Simulation summary

Within r2SCAN, K$_4$Si$_5$ (I4) is found to have a mass per unit volume of 1.71 g/cm^3, an E$_{hull}$ (compound itself excluded from the hull) of 81 meV/atom and an E$_{coh}$ of 3.02 eV/atom.

Within r2SCAN+rVV10, LiMnH2F6 (P-1) (remark: the magnetic order is undecided) is found to have a largest site-resolved magnetic moment of 3.18 Bohr magnetons, a μ_0M_s of 0.00 T and an energy of the lowest non-ferromagnetic order relative to the ferromagnetic state of -0.3 meV per magnetic atom.

Within r2SCAN, Th2AlH4 (I4/mcm) is found to have a formation enthalpy of -0.51 eV/atom.

Within r2SCAN, Ir₂HfLiH₆ (Fm3̄m) is found to have a net spin moment of 0.00 μB per atom.

PtO$_2$ (platinum dioxide) (I4/m) was studied in HSE06+D3, where its formation enthalpy equals -0.35 eV/atom. As measured, PtO2 (phase not stated) has a formation enthalpy of -133.3 kJ/mol, or -0.4605 eV/atom.

Within r2SCAN+U, LiCaVO$_4$ (I2$_1$2$_1$2$_1$) is found to have a formation enthalpy of -2.79 eV/atom.

Within r2SCAN, high-temperature barium germanate is found to have a formation enthalpy of -2.49 eV/atom.

Within HSE06, Lu$_2$TeO$_6$ (lutetium tellurate) (P-31c) is found to have a computed bandgap of 5.04 eV.

Within r2SCAN, Na$_2$Ag$_5$F$_8$ (C2/m) is found to have a largest site-resolved magnetic moment of 0.44 Bohr magnetons, a μ_0M_s of 0.00 T and an energy of the lowest non-ferromagnetic order relative to the ferromagnetic state of -12.1 meV per magnetic atom.

Ni$_2$PdF$_6$ (P4$_2$/mnm) was studied in r2SCAN+U, where its V/N equals 12.1 Å3/atom.

ZnMnI4 (P-42c) was studied in r2SCAN+U+rVV10 (remark: the magnetic order is undecided), where its net spin moment equals 0.00 μB per atom.

CoFeSiO$_4$ (Imma) (element: Fe) was studied in PBEsol+U+V, where its mean linear-response U equals 6.99 eV, its linear-response inter-site V averaged over the ligands equals 0.76 eV and its d character of the VBM (PBEsol+U+V) equals 16 %.

Within HSE06, on r2SCAN's cells, PbHgF$_6$ (P312) is found to have a dE_g/dP (HSE06) of 17 meV per GPa and a HSE06 bandgap deformation potential dE_g/dlnV of -0.43 eV.

YSeF (yttrium fluoroselenide) (P4$_2$/mmc) was studied in r2SCAN, where its V/N equals 23.8 Å3/atom. As measured, YSeF (Pnma) has a volume of 21.28 Å³/atom (diffraction).

Within r2SCAN+rVV10, Rb$_2$SeCl$_6$ (Fm-3m) is found to have a formation enthalpy of -1.41 eV/atom.

V$_5$O$_{12}$ (Imm2) was studied in r2SCAN+U, where its formation enthalpy equals -2.17 eV/atom.